Calculated properties

In experiments on undoped NY (Fm-3m), the band gap is 1.5 eV. With DFT (r2SCAN), we obtain for a ruthenium-for-yttrium substitution in B1 NY (6.25% Ru-doped) (remark: doubtful: the run may have ended in a false, metastable or unconverged electronic or spin state) a calculated largest eigenvalue gap in the neighborhood of the Fermi level of 0.807 eV and a calculated HOMO-LUMO gap of 0.000 eV.
Calculations on Te substituting for Se in BiSeO3Cl (space group P212121) (1 in 4) with SOGGA11-X yield a calculated largest eigenvalue gap in the neighborhood of the Fermi level of 6.343 eV and a calculated HOMO-LUMO gap of 6.343 eV.
Calculations on Al$_{2}$O$_{8}$SnW (space group Cm, #8) with hybrid DFT (HSE06) yield a calculated largest eigenvalue gap in the neighborhood of the Fermi level of 3.471 eV and a calculated HOMO-LUMO gap of 3.471 eV.
In the lab, Al2Fe3Si3 (P-1) shows a band gap of 0.18 eV (polycrystal, Arrhenius plot of resistivity). Calculations on Al$_{2}$Fe$_{3}$Si$_{3}$ (space group P$\bar{1}$, #2) with hybrid DFT (HSE06) yield a calculated largest eigenvalue gap in the neighborhood of the Fermi level of 0.991 eV and a calculated HOMO-LUMO gap of 0.991 eV.